First-principles data

- rhenium trichloride [R-3m]: HSE06+D3 calculated band gap 1.5 eV
- gamma′-trinickel aluminide [Pm-3m]: HSEsol ΘD 533 K; vs lab value: Debye temperature 360 K (X-ray diffraction)
- Tb4GaSbS9 [Aea2]: PBE0 lattice parameter a 13.509 Å, b 13.873 Å, c 14.150 Å; vs lab value: a = 13.53, b = 13.85, c = 14.05 Å (293 K, diffraction, on the paper's own axes)
- bismuth magnesium vanadium oxide (BiMg2VO6) [Pnma]: r2SCAN+D3 atomic volume 13 Å3/atom
- Sc-Cu compound ScCu2 [I4/mmm]: B3LYP lattice parameter a 3.354 Å, c 8.376 Å
- body-centered orthorhombic beryllium hydride: r2SCAN+rVV10 heat of formation -0.1 eV/atom; vs lab value: BeH2 (amorphous): formation enthalpy -19 kJ/mol
- potassium tungstate [C2/m]: optB86b-vdW lattice parameter a 12.353 Å, b 6.070 Å, c 7.527 Å, β 115.58 deg; vs lab value: a = 12.39, b = 6.105, c = 7.56 Å (crystal structure determination, on the paper's own axes)
- Heusler Co2FeGe [Fm-3m]: HSEsol μ_spin(Co) 1.57 μB, μ_spin(Fe) 3.28 μB; vs lab value: ordered moment 2.56 μB (for Fe, 5 K, powder neutron diffraction)
- BaGd2CuO5 [Pnma]: r2SCAN0 μ_spin(Gd) 6.91 μB, μ_spin(Cu) 0.75 μB
- lanthanum sulfide (La3S4) [I-43d]: r2SCAN+D3 lattice parameter a 8.708 Å; vs lab value: a = 8.748 Å (Th3P4 type)
- rock-salt lanthanum monosulfide: revTPSS (remark: the same as its TO mode, since it is a metal in this method) long-wavelength LO phonon frequency ωLO 266 cm^-1
- barium thorium selenide (Ba3ThSe7) [Imm2]: rVV10 heat of formation -1.7 eV/atom
- lead(II) oxide [P4/nmm]: r2SCAN0 lattice parameter a 3.942 Å, c 5.445 Å; vs lab value: a = 3.99 Å (red, tetragonal, X-ray diffraction)
- TlSe-type thallium monosulfide, at the r2SCAN+rVV10 geometry: LC-ωPBE calculated band gap 5.4 eV; vs lab value: band gap 0.9 eV
- double perovskite cesium sodium iron chloride [Fm-3m]: vdW-DF-cx μ_spin(Fe) 3.84 μB; vs lab value: ordered moment 3.4 μB (for Fe, 1.5 K, neutron powder diffraction)
- rutile germanium dioxide [P42/mnm]: rVV10 heat of formation -1.7 eV/atom; vs lab value: formation enthalpy -580.1 kJ/mol (298.15 K)
- thallium lead iodide [Cmcm]: HSE06, corrected for spin-orbit coupling calculated band gap 2.1 eV; vs lab value: band gap 2.3 eV
- lead hexaferrite [P63/mmc]: LDA atomic volume 9 Å3/atom; vs lab value: volume 10.44 Å³/atom (diffraction)
- Ti2GeC MAX phase [P63/mmc]: r2SCAN isotropic shear modulus 114 GPa, aggregate Young's modulus 279 GPa, Poisson coefficient ν in the isotropic approximation 0.221, elastic tensor component C11 305 GPa, elastic tensor component C12 82.6 GPa, elastic tensor component C13 102 GPa
- Be3Mn4Si3O12S [P-43n]: HSE06+D3 (remark: D3 may have made this false) μ_spin(Mn) 4.08 μB
- ZnCr2O4 [Fd-3m]: MS2 atomic volume 10 Å3/atom; vs lab value: volume 10.32 Å³/atom (298 K, diffraction)
- Pb3(B3O7)(NO3) [Pnma]: r2SCAN, corrected for spin-orbit coupling heat of formation -1.7 eV/atom
- RbSn2Br5 [I4/mcm]: HSE06 heat of formation -1.1 eV/atom
- forsterite (magnesium orthosilicate) [Pnma]: PBE+D3 isotropic shear modulus 78.8 GPa, aggregate Young's modulus 196 GPa, Poisson coefficient ν in the isotropic approximation 0.241, elastic tensor component C11 195 GPa, elastic tensor component C12 71.1 GPa, elastic tensor component C13 67.2 GPa; vs lab value: shear modulus 81 GPa (forsterite), Young's modulus 201 GPa (orthorhombic, 293 K, polycrystal average from single-crystal data), Poisson's ratio 0.239 (orthorhombic, polycrystal, 293 K, isotropic average from single-crystal data)